Simulation summary

Within PET-OMat-S (machine-learned potential), orthorhombic NbZrCN (Pmm2, no. 25) is found to have a formation enthalpy of -1.05 eV/atom.
Within DFT-r2SCAN, trigonal W2MoSi2C5 (P3m1, no. 156) is found to have a formation enthalpy of 0.27 eV/atom.
Within DFT-HSE06, Cs3NaMo2O8 (P-3m1) is found to have a formation enthalpy of -2.10 eV/atom. Experimentally, it has a formation enthalpy of -3000 kJ/mol for Cs3NaMo2O8 (glaserite type, powder, 298.15 K, solution calorimetry in 2 M HNO3).
Within WC, monoclinic K2Pb2S3 (C2/m, no. 12) is found to have a formation enthalpy of -0.78 eV/atom.